DFT results

With PET-MAD-S 1.6 (machine-learned potential), we obtain for the (101) surface plane of tetragonal Ta₅Mo₄ (I4/mmm) (12.1-Å-thick slab) a surface energy γ of 3.14 J/m2. With WC, we obtain for a neutral K vacancy defect (site 2 of 2) in ferroelectric α-K₂ZnBr₄ (28-atom cell, chemical potentials of the pure elements) (remark: doubtful: it includes the strain energy of another functional's geometry) a formation enthalpy of 4.86 eV. With r2SCAN+rVV10, we obtain for neutral H at an interstitial site in cubic CsFeF₃ (Pm-3m) (35-atom cell, chemical potentials of the pure elements) (remark: doubtful: it includes the strain energy of another functional's geometry) a formation enthalpy of 2.42 eV. With DFT-PBEsol, we obtain for the (010) surface of Cs2NaVO4 (P21/m) (9.2 Å film) a surface energy γ of 0.36 J/m2. With OFR2, we obtain for orthorhombic InAl₂GaAs₂P₂ (Pmm2) a formation energy referenced to the Pmm2 phases of InGa₃As₂P₂ and InAl₃As₂P₂ of -0.037 meV/atom. With DFT-PBEsol, we obtain for a neutral Nb vacancy defect in rhombohedral VTa₂NbC₄ (R3m) (32-atom cell, chemical potentials of the pure elements) a formation enthalpy of 4.96 eV. With MGGAC, we obtain for orthorhombic RbKAu₂ (Amm2) a computed bandgap of 0.00 eV. With DFT-PBEsol, we obtain for a (101) thin film of Lu₂BiO₂ (~7 Å thick, indexed on the ordered crystal's axes, outermost Lu replaced by Y) an average nearest-neighbor distance ⟨d_NN⟩ of 2.341 angstrom, a thickness between the outermost atoms of 5.795 angstrom and a nearest-neighbour distance from a substitution site to the rest of the slab of 2.094 angstrom. Calculations on a neutral S vacancy defect (site 5 of 5) in trigonal Cd₂Zn₆S₅Se₃ (P3m1) (48-atom cell, chemical potentials of the pure elements) with hybrid DFT (HSE06) yield a formation enthalpy of 3.87 eV. With PET-OMat-S (machine-learned potential), we obtain for tetragonal Hf₂Ti₃CN₄ (I4mm) an average volume per atom of 10.7 A^3/atom. Calculations on the (11-20) surface plane of rhombohedral AgAl₇ (R-3m) (4.3-Å-thick slab) with HSEsol yield a work function Φ of 4.26 eV. With DFT-PBEsol, we obtain for a Pb dopant on a Pt site (next to 2 Cu and 10 Pt) in cubic Pt₇Cu (Fm-3m) (doped with 1.79% lead) an electronic DOS in a window of about ±0.4 eV centered on the Fermi energy of 1.108 states/eV per atom. With hybrid DFT (HSE06), we obtain for an Au dopant on a Co site in cubic Ta₃Co (Pm-3n) (1/8 substitution) an electronic DOS in a window of about ±0.4 eV centered on the Fermi energy of 0.572 states/eV per atom. Calculations on Bi substituting for Sb in Sb2VO5 (P-1) (1 in 8) with hybrid DFT (HSE06) (remark: doubtful) yield a computed maximum gap around the Fermi energy of 3.258 eV. With PET-MAD-S 1.6 (machine-learned potential), we obtain for the (110) surface plane of tetragonal ScZrInGa (P4mm) (8.7-Å-thick slab) a surface energy γ of 1.32 J/m2. With DFT (r2SCAN), we obtain for monoclinic RuZnO₄ (P2/c) an electronic DOS in a window of about ±0.4 eV centered on the Fermi energy of 0.629 states/eV per atom. Calculations on a neutral Ga vacancy defect (site 3 of 4) in tetragonal La₂NiGa₁₀ (I4/mmm) (supercell of 26 atoms) with DFT (r2SCAN) yield an electronic DOS in a window of about ±0.4 eV centered on the Fermi energy of 0.290 states/eV per atom. Calculations on a neutral Se vacancy defect in cubic CoPSe (P2₁3) (48-atom cell, chemical potentials of the pure elements) with PET-OMat-S (machine-learned potential) yield a formation enthalpy of 2.90 eV. Calculations on monoclinic Ga₂SeSTe (Cc) with SG4 yield an incompressibility of 25 GPa. With DFT (LDA), we obtain for the (110) surface of ThNiSi (I41md) (10.0 Å film) an electronic DOS in a window of about ±0.2 eV centered on the Fermi energy of 0.981 states/eV per atom. With vdW-DF2, we obtain for a neutral S vacancy defect in orthorhombic BaAg₂GeS₄ (I222) (supercell of 32 atoms) a computed maximum gap around the Fermi energy of 1.038 eV and a computed highest occupied to lowest unoccupied eigenvalue gap of 1.038 eV. When undoped BaAg2GeS4 (I-42m) is measured, the band gap is 2.02 eV (powder, UV-Vis-NIR diffuse reflectance). With DFT (r2SCAN), we obtain for Bi substituting for Te (next to 4 Cd) in PbCd3Se2Te2 (Cm) (1 in 8) a unit cell dimension a of 16.30 angstrom, a cell length b of 4.424 angstrom, a c of 7.739 angstrom, an average of the 4 shortest interatomic distances from the doping site of 2.931 angstrom and a ΔV_atom/V_atom of -0.388 %. Calculations on monoclinic Cs₂RbKCd₄Sb₄ (C2/m) with DFT (LDA) (remark: doubtful: it includes the strain energy of another functional's geometry) yield a formation energy referenced to the P-3m1 phases of CsKCd₂Sb₂ and CsRbCd₂Sb₂ of 2.137 meV/atom. Calculations on the (001) surface plane of tetragonal TiPd₄ (I4/m) (5.8-Å-thick slab) with hybrid DFT (HSE06) (remark: doubtful: it includes the strain energy of another functional's geometry) yield a surface energy γ of 1.59 J/m2. With HSEsol, we obtain for tetragonal Zr₂Ni₂Ag (P4/mbm) an electronic DOS in a window of about ±0.4 eV centered on the Fermi energy of 0.566 states/eV per atom. Calculations on TaMo6 (I4/mmm) with EAM (force field) yield a wavenumber of the lowest-lying optical phonon at the Brillouin zone centre (negative if imaginary) of 83.40 cm-1. Calculations on ZrTiTe4 (C2/m) with vdW-DF3-opt2 (remark: doubtful: it includes the strain energy of another functional's geometry) yield a heat of formation of -0.80 eV per atom. With DFT-PBEsol, we obtain for orthorhombic Fe₂SnPb₃ (Fmm2) an electronic DOS in a window of about ±0.4 eV centered on the Fermi energy of 0.760 states/eV per atom, a spin polarization near E_F of -36.18 % and a maximum atom-resolved spin moment of 2.314 Bohr magnetons. With DFT-PBEsol, we obtain for a neutral W vacancy defect (next to 3 S and 3 Se) in a sheet of W₂SnS₄Se₂ (supercell of 27 atoms) a thickness between the outermost atoms of 3.727 angstrom, an average outward displacement of the defect's nearest neighbors of 0.120 angstrom and a largest atomic shift in the host crystal of 0.682 angstrom. With BEEF-vdW, we obtain for the (100) surface plane of tetragonal YFeSi (P4/nmm) (8.0-Å-thick slab) a work function Φ of 3.79 eV. With DFT (r2SCAN), we obtain for YNb2B6 (P6/mmm) a heat of formation of -0.74 eV per atom. Calculations on rhombohedral La₂PAs (R-3m) with hybrid DFT (HSE06) (remark: doubtful: the gap is so narrow that the bands may be crossed or inverted) yield a computed bandgap of 0.07 eV.